DFT results

MACE-MPA-0 (machine-learned potential) predicts that CdSe [P63/mmc] has a volume of 23.9 Å³ per atom. In the lab, CdSe (P63mc) shows a volume of 28.05 Å³/atom (diffraction).
DFT-PBEsol gives rock-salt NaCl a bulk modulus of 27 GPa. Measurements on NaCl (Fm-3m) find a bulk modulus of 24 GPa (300 K).
TPSS gives ZnSe [P63/mmc] (remark: doubtful) a density of states within about 0.2 eV of the Fermi level of 0.063 states/eV per atom.
DFT-PBEsol predicts that tetragonal ordered Ta0.5Nb0.5C [P4/mmm] (remark: without LO-TO splitting) has a highest zone-center phonon frequency of 611 cm⁻¹.
GW (G0W0@PBE) gives cubic AlAs (-0.8% (110) biaxial strain) a computed band gap of 1.95 eV. Experiment gives unstrained AlAs (cubic, F-43m) a band gap of 2.16 eV (indirect).
PBE+D3 gives trigonal GaSbBP3 [P3m1] (at the lattice parameters of GaAlBP3) a density of states within about 0.2 eV of the Fermi level of 0.494 states/eV per atom.
DFT-PBEsol gives cubic magnesium lead selenide Mg3PbSe4 [Pm-3m] a bulk modulus of 60 GPa.
DFT-r2SCAN gives Nb [Im-3m] a density of states within about 0.2 eV of the Fermi level of 1.452 states/eV per atom and a mean Fermi velocity of 5.835 10⁵ m/s.
PET-OMat-S+D3(BJ) (machine-learned potential) gives zinc-blende GaAs (at a pressure of 6 GPa) a volume of 21.3 Å³ per atom. As measured, GaAs (F-43m) at ambient pressure has a volume of 22.59 Å³/atom (diffraction).
PET-OMAD-S (machine-learned potential) predicts that rock-salt HfC [Fm-3m] has a shear modulus (Hill average) of 160.0 GPa, a Young's modulus (Hill average) of 388.8 GPa, an elastic constant C11 of 513.5 GPa, an elastic constant C12 of 84.03 GPa, an elastic constant C44 of 131.2 GPa and a highest zone-centre vibration of the computed cell of 562.1 cm⁻¹. Experiment gives it a shear modulus of 179 GPa (ceramic, 298 K, self-bonded sintered compact), a Young's modulus of 424 GPa (rock salt), a C11 of 500 GPa (B1 NaCl, 298 K), a C12 of 114 GPa (B1 NaCl, 298 K) and a C44 of 180 GPa.
RPBE+D3 predicts that zinc-blende GaSb (at a pressure of 2 GPa) has a computed band gap of 0.51 eV. When GaSb (zincblende, F-43m) at ambient pressure is measured, the band gap is 0.7 eV (300 K).
optB88-vdW gives tetragonal ZrH2 a resistivity times mean free path, ρλ (in the basal plane) of 20.43 10⁻¹⁶ Ω m² and a resistivity times mean free path, ρλ (along c) of 18.55 10⁻¹⁶ Ω m².
DFT-r2SCAN gives TaGeC2 [R3m] a computed band gap of 0.00 eV.
PW91 predicts that AlB2-type YB2 (+2% [11-20] uniaxial strain) has a computed band gap of 0.00 eV. In the lab, unstrained YB2 (P6/mmm) shows a band gap of 0 eV (metallic, no gap).
DFT (LDA) predicts that 2H graphite (C) (+0.5% (0001) biaxial strain) has an energy relative to the unstrained cell of 1.731 meV/atom and a mean in-plane stress, positive in tension of 6.317 GPa.
DFT-PBE gives rhombohedral ZnSiN2 [R-3m] (-1.6% (0001) biaxial strain) a volume of 8.6 Å³ per atom.
DFT-PBE predicts that cubic ordered Mg2Sn0.75Si0.25 [Pm-3m] has a transverse speed of sound in a polycrystal of 2.957 km/s and an elastic Debye temperature of 333.9 K.
RPBE gives hexagonal WC [P-6m2] a resistivity times mean free path, ρλ (along c) of 30.35 10⁻¹⁶ Ω m².
DFT-PBEsol gives orthorhombic Ti-Al compound TiAl [Pnma] a formation energy of -0.39 eV per atom. Experiment gives TiAl (P4/mmm) a formation enthalpy of -72.81 kJ/mol.
DFT-r2SCAN predicts that cubic lithium aluminum silicide LiAlSi [F-43m] (remark: without LO-TO splitting) has a highest zone-center phonon frequency of 373 cm⁻¹.
DFT-PBEsol gives tetragonal NiSi3P4 [I-42m] (+2% biaxial strain in (001), no Poisson relaxation) a mean distance to the nearest neighbour of 2.218 Å, a shortest distance from P to its first shell of neighbours of 2.167 Å and a longest distance from P to its first shell of neighbours of 2.312 Å.
MACE-MPA-0 (machine-learned potential) gives TiCoCu2 [P4mm] an elastic constant C44 of 67.71 GPa and a Poisson's ratio (Hill average) of 0.385.
vdW-DF-cx predicts that hexagonal Ti2CS [P63/mmc] has a volume of 12.3 Å³ per atom. Measurements on it find a volume of 12.49 Å³/atom (diffraction).
DFT-r2SCAN gives hexagonal tungsten vanadium nitride W2VN3 [P-6m2] a volume of 9.7 Å³ per atom.
PBE+D4 gives zinc-blende BP [F-43m] (sheared by +3.38% between the [110] and [001] axes) a hole mass (harmonic mean over directions) of 0.291 m_e, an energy relative to the unstrained cell of 7.955 meV/atom and a shear stress of 6.606 GPa.
DFT-PBEsol gives rhombohedral ordered Ga0.5Al0.5N [R3m] (at a pressure of 4.5 GPa) a lowest optical phonon at the zone centre (negative if imaginary) of 174.3 cm⁻¹, a mean lattice thermal conductivity at 300 K of 162.1 W/(m K), a lattice thermal conductivity across the c axis at 300 K of 182.3 W/(m K), a lattice thermal conductivity along the c axis at 300 K of 121.5 W/(m K) and a mean lattice thermal conductivity at 300 K with a single isotope of each element of 178.4 W/(m K).
DFT-PBEsol gives chalcopyrite CuGaS2 a shear modulus (Hill average) of 37.99 GPa, a Young's modulus (Hill average) of 99.58 GPa, an elastic constant C11 of 118.5 GPa, an elastic constant C12 of 71.57 GPa and an elastic constant C13 of 72.21 GPa.
MEAM (force field) predicts that 9R Li [R-3m] has a volume of 21.3 Å³ per atom. In experiments on it, the volume is 21.06 Å³/atom (20 K, diffraction).
PET-MAD-S 1.6 (machine-learned potential) predicts that trigonal HfTi2CN2 [P3m1] has a volume of 10.5 Å³ per atom.
WC gives cubic Li-Ag-Al compound Li2AgAl [F-43m] (at the lattice parameters of Li2AgIn) a density of states within about 0.2 eV of the Fermi level of 0.349 states/eV per atom and a mean Fermi velocity of 9.600 10⁵ m/s.
DFT-PBE gives tetragonal ordered Sc0.5In0.5N [P4/mmm] (sheared by +2.4% between the [001] and [110] axes) an energy relative to the unstrained cell of 2.841 meV/atom and a shear stress of 3.056 GPa.
WC gives orthorhombic indium gallium aluminum phosphide InGaAlP3 [Imm2] a hole mass (harmonic mean over directions) of 0.231 m_e.